Computed values

Compound; Symmetry; System; observed; Functional; Remark; Work function Φ [eV]
(11-20)-oriented ordered Hf0.5Zr0.5Se2 surface; R-3m; t_film = 5.0 Å; -; r²SCAN; doubtful; 4.8
(110)-oriented rocksalt ZrN surface; -; t_film = 8.0 Å; ZrN (Fm-3m): work function = 3.9 eV; LDA; -; 3.3
ordered GeS0.5Se0.5; -; neutral Se on the Ge site (Se_Ge) (next to 1 S and 2 Se) in a sheet, 32-atom simulation cell; -; PBE; -; 4.3
(010)-oriented pyrite PdSe2 surface; -; t_film = 9.4 Å; PdSe2 (puckered pentagonal layered, Pbca): work function = 4.88 eV (film, 20 layers, Kelvin probe force microscopy); revPBE; -; 4.5
IrV; -; (110) film, about 8 Å thick; -; PBEsol; -; 4.9
(101)-oriented L10 PdPt surface; P4/mmm; t_film = 13.5 Å; -; PBEsol; -; 5.6
(111)-oriented Ni surface; -; t_film = 10.2 Å; work function = 5.2 eV ((111) face); PBE; -; 5.0
NbSeTe; P63mc; nanosheet, thickness of 3 layers; -; LDA; doubtful; 5.3
TaHgS2; R-3m; (11-20) surface, 9.9 Å film; -; PBEsol; -; 4.9
(010)-oriented ordered PtGe0.5Si0.5 surface; P21/m; t_film = 3.7 Å; -; PBEsol; -; 4.9
niobium selenide (NbSe2); -; nanosheet; -; LDA; -; 5.8
Cu; Fm-3m; (001) surface, 21.7 Å film; work function = 4.59 eV (fcc, single crystal, (001) face); PBE; -; 4.5
(110)-oriented B2 PdCu surface; Pm-3m; t_film = 18.8 Å; -; r²SCAN; -; 5.0
Pd; -; film, in (10-10) orientation,, thickness of about 9 Å, with substitution of the outermost Pd by Pt; -; LDA; -; 6.0
hafnium germanide (Hf3Ge2); P4/mbm; (100) face, t_film = 14.2 Å; -; rVV10; -; 4.1
TaW; Cmmm; (100) surface, 4.9 Å film; -; r²SCAN; -; 3.7
hafnium niobium aluminum carbide (HfNbAlC); P-3m1; (10-10) face, t_film = 5.5 Å; -; PBE; -; 4.2
lanthanum gallium aluminum arsenide (La2GaAl2As); Imm2; (010) face, t_film = 4.3 Å; -; r²SCAN; -; 3.1
(001)-oriented B20 RuSi surface; -; t_film = 9.4 Å; -; PBEsol; -; 4.7
(100)-oriented intermetallic Sc2Ni2Sn surface; P4/mbm; t_film = 10.5 Å; -; PBEsol; -; 3.3
(0001)-oriented intermetallic Ni2In3 surface; P-3m1; t_film = 10.7 Å; -; r²SCAN; -; 4.2
(100)-oriented ordered Sc0.8Al0.2N surface; C2/m; t_film = 18.0 Å; -; optB86b-vdW; -; 3.5
tungsten iridium oxide (WIrO4); P21/c; (001) face, t_film = 5.2 Å; -; LDA; -; 6.1
tantalum tungsten nitride (TaW2N3); P-62c; (10-10) face, t_film = 13.0 Å; -; PBEsol; -; 4.4
rock-salt InSe; Fm-3m; (110) surface, 4.2 Å film; InSe (R3m): work function = 4.5 eV ((001) face, XPS secondary-electron cutoff); r²SCAN; -; 5.1
(100)-oriented intermetallic RuCuAl4 surface; I422; t_film = 5.9 Å; -; PBEsol; -; 4.3
In; -; (001) film, about 7 Å thick, with Sn for the outermost In; -; r²SCAN; doubtful; 4.0
SnCuO2; P4mm; sheet, 1 layer; -; LDA; doubtful; 5.1
(110)-oriented CaF2-type CoSi2 surface; -; t_film = 3.8 Å; CoSi2 (Fm-3m): work function = 4.4 eV (approximate mid-value of reported values); PBEsol; -; 4.9
hafnium selenide (HfSe2); -; neutral vacancy on the Hf sublattice (V_Hf) in a sheet, 36-atom simulation cell, biaxially strained in-plane by +1%; -; PBEsol; -; 6.0
LiAg2Ge; -; (110) film, about 9 Å thick, with Mg for the outermost Ag; -; LDA; -; 3.9
(110)-oriented intermetallic LiPdGa2 surface; Fm-3m; t_film = 4.4 Å; -; rev-vdW-DF2; -; 4.1